Calculated properties

zircon-type GdVO4, +2% equibiaxial strain in (110) | HSE | magnetic moment per atom: 1.17 μB per atom
rock-salt SrTe (Fm-3m) | CHGNet 0.3.0 (machine-learned potential) | volume: 37.7 Å³/atom
HgBr2 (P42/nmc), -3% equibiaxial strain in (001) | r²SCAN+D3(BJ) | volume: 32.6 Å³/atom; vs observed: unstrained HgBr2 (Cmc21): volume = 32.73 Å³/atom (diffraction)
La2RuAlO6 (I4/m), -0.75% equibiaxial strain in (001) | GGA-PBE | N(E) within ~0.2 eV of EF: 0.427 states/eV per atom | spin polarization ratio near the Fermi energy: -89.06 % | largest atomic spin magnetic moment: 0.750 Bohr magnetons
MgZnO2 (P3m1), -1% axial strain in the [0001] direction | GGA-PBEsol | E_strained − E_unstrained: 0.491 meV per atom | uniaxial normal stress (compression negative): -0.998 GPa
HfSnO4 (I41/a), at 12 gigapascals | r²SCAN | direction-averaged hole mass mh (harmonic mean): 1.894 m₀
Mg2Zn3Te5 (Imm2) | GGA-PBEsol | formation enthalpy: -0.55 eV/atom
Fe3Co3Si2 (R3m), -4.5% equibiaxial strain in (0001) | DFT-LDA (remark: doubtful) | N(E) within ~0.2 eV of EF: 0.469 states/eV per atom | spin polarization ratio near the Fermi energy: -11.18 %
orthorhombic PtSi (Pnma) | RPBE | volume: 15.6 Å³/atom; vs observed: volume = 14.79 Å³/atom (diffraction)
Pb2HgB2O6 (R-3m) | MACE-MPA-0 (machine-learned potential) | bulk modulus B0: 88 GPa
RuIrGeSi (P4mm), +0.5% equibiaxial strain in (001) | GGA-PBE | volume: 13.9 Å³/atom
α-MnO2, ferromagnetic (001) sheets with alternating magnetization | r²SCAN | magnetic moment per atom: 0.00 μB per atom
Ni2GeSi (P21/m), at 6 gigapascals | r²SCAN | DOS at EF: 0.238 states/eV per atom
TiSnS4 (I-4m2) | PBE0 | computed band gap Eg: 2.01 eV
Mg2HgZn3S6 (P3m1) | MACE-MPA-0+D3(BJ) (machine-learned potential) | volume: 21.5 Å³/atom
NbTaO4 (I-4m2) | GGA-PBE | N(E) within ~0.2 eV of EF: 0.255 states/eV per atom